DFT results

monoclinic ordered Hf₀.₂₅Ti₀.₇₅O₂ (space group C2/m) by HSE06 => theoretical VBM–CBM gap 3.41 eV
wurtzite cadmium selenide (space group P6₃mc), under 2 GPa by r²SCAN0 => theoretical VBM–CBM gap 2.78 eV; vs measured: CdSe (P63mc) at ambient pressure: band gap 1.7 eV (bulk)
epsilon-indium monoselenide by GW (G0W0 from PBE) => theoretical VBM–CBM gap 0.86 eV; vs measured: band gap 1.31 eV (4 K, near-band-edge photoluminescence peak)
trigonal Al₃O₆Sc (space group P3̄m1), under biaxial strain of -1% in the (0001) plane by GLLB-SC => theoretical VBM–CBM gap 7.10 eV
trigonal Mo₂N₃V (space group P3̄m1) by AM05+SOC => theoretical VBM–CBM gap 0.00 eV
monoclinic Ag₄CuNiSn₂ (space group Pm), under biaxial strain of +1.6% in the (100) plane by PBE => theoretical VBM–CBM gap 0.00 eV
orthorhombic CdNiPd₂ (space group Pmm2), NM calculation by LDA => theoretical VBM–CBM gap 0.00 eV
trigonal Mo₂N₃W (space group P3̄m1) by BLYP => theoretical VBM–CBM gap 0.00 eV